DFT results

Compound  Space group  Case  Theory  Remark  Result  experimental value
wurtzite Al0.67Sc0.33N with Ca on 4.17% of the cation sites and O on 4.17% of the anion sites  -  stress-free, one quasi-random Al30Sc16Ca2N46O2 cell, single domain  r²SCAN  the same calculation in r2SCAN+rVV10 missed its lab check  d33 piezoelectric coefficient 29.1 pm/V; d31 piezoelectric coefficient -10.1 pm/V; d15 piezoelectric coefficient -2.2 pm/V; substrate-clamped piezoelectric response d33,f along c 14.99 pm/V  -
Mo_Si in free-standing monolayer MoSi2N4  -  -  HSE06  a charge is only barely stable  ground-state charge for electron chemical potential at midgap 0.00 e; maximum stable charge state 1 e; most negative thermodynamically stable charge -1 e  -
hydroxylated m-HfO2(-111) surface (OH coverage: 2.3 nm⁻² terminal, 2.3 nm⁻² bridging)  -  band of the Mo-Cl stretch of Cl bonded to Mo (mixed with the skeletal bend at Hf bonded to seven O; 2 modes per cell) at the reacting site after the step O-H* + MoO2Cl2 → O-MoO2Cl* + HCl, cell area 1.3 nm²  rev-vdW-DF2  not checked against measurements; the product may have lower forms; less sure, as it couples to atoms that were held  integrated IR absorption intensity per cell, polarised along the surface normal 120 km/mol  -
an isolated pair of neutral Ga and Te atoms  -  lowest electronic state found, head-on collision, by centre-of-mass energy  scalar-relativistic LDA  not checked against measurements  internuclear separation at closest approach for E = 1 eV 1.809 Å; internuclear separation at closest approach for E = 3 eV 1.738 Å; internuclear separation at closest approach for E = 10 eV 1.587 Å; internuclear separation at closest approach for E = 30 eV 1.377 Å; internuclear separation at closest approach for E = 100 eV 1.114 Å; internuclear separation at closest approach for E = 300 eV 0.886 Å  -
bare Cu(111) vs. a-HfO2 (6.7 OH/nm²)  -  initial uptake of (cyclopentadienyl)tris(dimethylamido)hafnium after the inhibitor iodoethane (100 Pa; a full layer wherever it stays), precursor pressure of 10 Pa  transition-state theory on r2SCAN+rVV10 (no better than guessing on published processes)  this method missed its lab check on sticking probabilities; first steps on ideal surfaces, not a film's selectivity; one patch of a glass that a learned potential made; this approach missed its lab check on selectivity; uptake on HfO2 is rough  log10 of the relative uptake rate on Cu(111) versus HfO2 at 350 °C 8.5  -
interstitial O in amorphous In-Zn-O with an In/Zn atomic ratio of 1/3  -  at a site where it rests at charge 0 as a peroxide ion, with O bonded to Zn at 1.98 Å, In at 2.13 Å, and O bonded to Zn at 1.95 Å, Zn at 2.16 Å, Zn at 2.19 Å  HISS  a learned potential made the glass; not checked against measurements, and a related check on crystals missed; a single hole may be bound too weakly; one site in one model  charge-state transition level (−/0) under the CBM 0.94 eV; charge-state transition level (2−/−) under the CBM 1.34 eV; acceptor ionization energy (−/0) 2.02 eV; charge-state transition level (2−/−) referenced to the VBM 1.62 eV  -
hexagonal wurtzite AlN(0001) slab between the Ti-terminated (111) surfaces of two TiN electrodes shorted together  -  6 cation planes thick, rock-salt TiN strained to fit the film, abrupt single-domain model, at the interface that the polarization points toward  r2SCAN+rVV10  not checked against measurements; the film reconstructed here  interface distance d from the film's terminal cations to the electrode's first atomic layer 2.26 Å; buckling of the first electrode layer 0.00 Å; Bader charge per unit area of the electrode half nearer the interface 4.60 e/nm²; mean Bader charge q_Bader of the film's outermost N -2.41 e; max. height of film N above the film's terminating cation layer -0.63 Å  -
titanium mononitride (TiN)  Fm-3m, cubic  Au diffusion by exchange with a vacancy, N-site substitutional–vacancy pair, vacancy also on the N site  r²SCAN  this method missed its lab check  diffusion activation energy at constant vacancy concentration 3.47 eV  -
gallium(III) nitride (GaN)  -  Ga antisite on the N site, charge state +4  r²SCAN  such values missed their lab check, which had only other elements  initial-state ΔBE(Ga 2p) vs. defect-free crystal (single atom at r = 0.7 Å from defect center) 3.54 eV; initial-state Ga 2p core-level shift (CLS) in binding energy vs. pristine bulk, mean over 2 atoms 2.3 Å from the defect centre 2.58 eV; initial-state ΔBE(Ga 2p) vs. defect-free crystal (single atom at r = 2.5 Å from defect center) 2.35 eV; initial-state ΔBE(Ga 2p) vs. defect-free crystal (single atom at r = 2.9 Å from defect center) 2.18 eV; initial-state Ga 2p core-level shift (CLS) in binding energy vs. pristine bulk, mean over 3 atoms 3.3 Å from the defect centre 1.71 eV  -
clean (0001) facet of Ru  -  reaction [C4H8S]H* + RuO4 → [C4H8S]ORuO2(OH)* at a full inhibitor layer of butanethiol (bound by BuSH → C4H9S* + ½ H2; 5.7 per nm²), 1.57 nm² supercell  optB88-vdW//r2SCAN+rVV10  not checked against measurements  transition-state energy relative to the separated reactants 0.10 eV; ΔE_r for forming the adsorbed products from the non-interacting reactants -1.62 eV  -
the gas-phase ion-pair formation e⁻ + Zn(OH)(dmap) → Zn(OH)⁻ + dmap⁺ (rearranged) + e⁻  -  dmap: 1-dimethylamino-2-propoxo  PBE0-D3(BJ)//ωB97X-D3(BJ)  not checked against measurements  thermochemical onset at 0 K 7.47 eV  -
2H-WSe2  P63/mmc  Ce on W's site  r2SCAN+rVV10  this charge state isn't settled  distance between Ce and its nearest neighbor Se in the 0 charge state 2.74 Å; off-center distance of the Ce dopant, charge state 0 0.01 Å  -
polar orthorhombic (Pca21) HfO2 with Mg on 3.12% of the cation sites and compensating vacancies on 1.56% of the O sites  -  (111) film at 0% biaxial strain, one quasi-random Hf31MgO63 cell, lowest unconstrained path found for polarization reversal in 32 formula units  LDA  not checked against measurements  ΔE_sw (switching barrier) 45.7 meV per formula unit  -
Ru_2 on clean ZrN(100)  -  most favorable adsorption geometry found, cluster unreacted with the surface  RPBE  the same calculation in r2SCAN+rVV10 missed its lab check  binding energy per atom relative to isolated adatoms (positive = bound) 0.26 eV; dissociation energy for loss of one atom as an isolated adatom 0.53 eV; energy per atom above the bulk-metal reference 1.73 eV; binding energy per atom relative to free atoms (positive = bound) 4.24 eV  -
diamond cubic Si  Fd-3m  interstitial Ge, net spin 0 μB at charge 0 and 1 μB at charge -1  HSE06 + one-dimensional multiphonon theory  one charge would lose its carrier to a band; such values missed their lab check badly, and real capture can be far faster  direct non-radiative multiphonon capture cross-section for electrons at 300 K, defect initially in charge state 0 2.9e-15 cm²; direct non-radiative multiphonon capture cross-section for electrons at 150 K, defect initially in charge state 0 3.5e-15 cm²; direct non-radiative multiphonon capture cross-section for electrons at 450 K, defect initially in charge state 0 2.4e-15 cm²; electron capture coefficient C_n at 300 K by direct multiphonon capture, initial charge state 0 6.1e-08 cm³/s; thermal activation energy of σ_n near 300 K, electron capture at q = 0 -0.01 eV  -
diffusion of the Ti vacancy along the coincidence interface of C54 TiSi2(001) with Ru(0001)  -  matched at 1:3 surface cells, rotated by 29.9°, Ru strained by 2% and 1.4%, with a the shortest axis and c the longest  r²SCAN  this method missed its lab check; an idealized interface  E_m along [110] 2.40 eV; E_m (in-plane, ⊥ [110]) 2.44 eV; migration barrier along the easiest direction, referenced to bulk -1.45 eV; migration barrier in the easiest direction minus the bulk's, plus the segregation energy -2.60 eV  -
gaseous MoBr(CO)3⁺  -  triplet, cation of: bromotricarbonylmolybdenum  ωB97M-V//ωB97X-D3(BJ)  -  electronic energy of the quintet relative to the triplet 0.27 eV  -
H* + Ti(C2H5)(CH3)Cl2* → C2H6* + Ti(CH3)Cl2* on Al-terminated Al3Ti(110)  -  -  harmonic transition-state theory on r2SCAN+rVV10//rev-vdW-DF2  the same calculation in rev-vdW-DF2 missed its lab check on barriers; may include the slab's own magnetism  log10 of the site-normalized backward rate constant in s⁻¹ at unit coverages, 300 °C 0.7  -
gaseous RhCl3  -  name: rhodium trichloride  ωB97M-V without VV10//ωB97X-D3(BJ)  a ground state's spin is unsure  permanent dipole moment 2.26 D  -
intermediate of the gas-phase ligand exchange Nb((CH3)3CN)(N(CH3)2)3 + BH3 → NbH((CH3)3CN)(N(CH3)2)2 + BH2N(CH3)2  -  singlet state, old and new bonds both present  ωB97X-D3(BJ)  -  relative entropy at 298 K and 1 bar (vs. separated reactants) -162.0 J/(mol K); niobium–boron interatomic distance for the additional bond joining the reactants 2.43 Å; MBO(Nb–B) for the additional bond between reactants 1 and 2 0.28; niobium–hydrogen interatomic distance for the additional bond joining the reactants 2.38 Å; MBO(Nb–H) for the additional bond between reactants 1 and 2 0.13; Hirshfeld group charge Q of the atoms originating from the first reactant 0.26 e  -
α-cristobalite SiO2(101) with 4.9 single silanols per nm²  -  adsorbed product of the step O-H* + Hf(OMe)4 → O-Hf(OMe)3* + MeOH, coverage 0.61 per nm²  r2SCAN on r2SCAN+rVV10 geometries  the product may have lower forms  change in the vacuum energy level from the adsorbate-free to the adsorbate-covered surface -0.57 eV  -
dissociation of adsorbed SiFCH3 into adsorbed CH3 and SiF on the Si-terminated (112) surface of tetragonal MoSi2  -  -  r2SCAN+rVV10//rev-vdW-DF2  not checked against measurements; the surface itself rearranges  energy of reaction with all species adsorbed separately -0.12 eV  -
*CH2OH → *HCHO + *H on Mo5Si3(110) (Si-terminated)  -  -  harmonic transition-state theory on rev-vdW-DF2  this method missed its lab check on barriers  log10 of the rate constant of the forward reaction in s⁻¹ at 200 °C 6.2; log10 of the rate constant of the forward reaction in s⁻¹ at 300 °C 7.3; log10 of the rate constant of the forward reaction in s⁻¹ at 400 °C 8.2; log10 of the site-normalized backward rate constant in s⁻¹ at unit coverages, 300 °C -1.4  -
low-density a-InGaZnO4 (ρ = 5.53 g/cm³)  -  O atom (bonded to 2 In and 1 Ga; to 3 In and 1 Ga without the defect; 1.74 Å from the defect) at interstitial H (charge -1; as a hydroxyl; nearest metals Zn at 2.4 Å, In at 2.5 Å, In at 2.5 Å, In at 2.6 Å and Ga at 2.9 Å)  HSE06 on r2SCAN geometries  such values missed their lab check; a learned potential made the glass; it may ionize in a larger cell; metals trap two of the electrons, and in HSE06 such forms are almost never as stable as charge +1  nuclear quadrupole coupling constant C_Q of ¹⁷O 2.56 MHz  -
Al-doped 3C-SiC (F-43m, 7.6×10²⁰ cm⁻³, 1.56% of C sites substituted)  -  periodic dopants in the neutral charge state, lattice vectors of the r2SCAN-relaxed undoped host, spin-orbit effects omitted  r²SCAN  not checked against measurements  theoretical mean energy of the lowest minority-spin impurity band in the gap (above the valence band edge) 1.13 eV; theoretical bottom of the lowest minority-spin impurity band in the gap (above the valence band edge) 0.98 eV; theoretical top of the lowest minority-spin impurity band in the gap (above the valence band edge) 1.58 eV; filling fraction of the lowest-lying minority-spin impurity band within the gap 96 %; share on Al of the lowest minority-spin impurity band in the gap 20 %; site-projected weight on the neighbors of Al (lowest in-gap impurity band, minority spin) 33 %  -
oxygen vacancy (V_O) close to the interface between amorphous HfO2 and amorphous Al2O3  -  4.1 Å into the amorphous HfO2 from interface 2, site bonded to 3 Hf, E_F at the VBM of amorphous HfO2, vs. O2 molecules  HSE06  one site in one model; not checked against measurements  E_f (q = +1) 1.47 eV; E_f (q = 0) 6.29 eV  -
Pca2₁ HfO2 with 6.25% Gd on cation sites and 3.12% F on anion sites  -  fully relaxed (zero stress), one Hf30Gd2O62F2 SQS realization, single ferroelectric domain, Voigt axes 1 ∥ long lattice vector and 3 ∥ P counted from fluorite  HSE06  not checked against measurements  piezoelectric coefficient e33 -1.25 C/m2; piezoelectric coefficient e31 -1.84 C/m2; piezoelectric coefficient e32 -1.33 C/m2; piezoelectric coefficient e15 -0.31 C/m2; piezoelectric coefficient e24 0.55 C/m2  -
SiO2/GaN(1-100) interface with a nearby oxygen vacancy  -  distance to interface 2 = 1.4 Å, in a-SiO2, Si coordination number 2  HSE06  one site in one model; a metastable level; this method missed its lab check; includes rebonding  ε_vert(+1→+2) − E_VBM(GaN) 0.35 eV; lattice relaxation energy following the vertical +1 → +2 transition 1.67 eV; ΔQ (+2/+1) 6.8 amu^½ Å  -
a-Si3N4 with 4.3 NH2/nm² and 4.3 NH/nm²  -  reaction [C5H7O2]* + Ru(cymene)(chd) → [C5H7O2]Ru(cymene)* + chd (Ru(cymene)(chd) = (1,3-cyclohexadiene)(p-cymene)ruthenium) at a full inhibitor layer of acetylacetone (enol) (bound by Hacac + NH2* → C5H7O2* + NH3; 3.4 per nm²), in-plane cell area 1.16 nm², pressure of the gas 10 Pa  transition-state theory on optB88-vdW//r2SCAN+rVV10  not checked against measurements; its edge-sharing tetrahedra may be unusually reactive; no saddle was found; one patch of a glass that a learned potential made; the products lie above the transition state; the slab has a lower form; with estimated vibrations  lg(r_net / s⁻¹) per site, competing pathways excluded, T = 150 °C -21.9; lg(r_net / s⁻¹) per site, competing pathways excluded, T = 250 °C -17.8; lg(r_net / s⁻¹) per site, competing pathways excluded, T = 350 °C -14.9  -
CoSi2  Fm-3m  fluorite-type structure, in biaxial tension in (110), equal strains in the plane, free along its normal  RPBE  -  mean in-plane true stress σ_∥ (biaxial ε = 0.8%) 2.13 GPa; mean in-plane true stress σ_∥ (biaxial ε = 2%) 4.78 GPa; mean in-plane true stress σ_∥ (biaxial ε = 4%) 7.68 GPa  -
AlB2-type tantalum diboride  P6/mmm, hexagonal  -  RPBE//rev-vdW-DF2  not checked against measurements  formation energy per atom -0.6 eV per atom  formation enthalpy -188.7 kJ/mol (298 K, fluorine bomb calorimetry)
EtOH adsorbed on Ge(100)-(2×1), with one H on each dimer atom  -  adsorbed as the whole molecule, 0.78 per square nanometre  ωB97M-V//r2SCAN+rVV10  not checked against measurements  ΔE_ads (negative means binding) -0.40 eV  -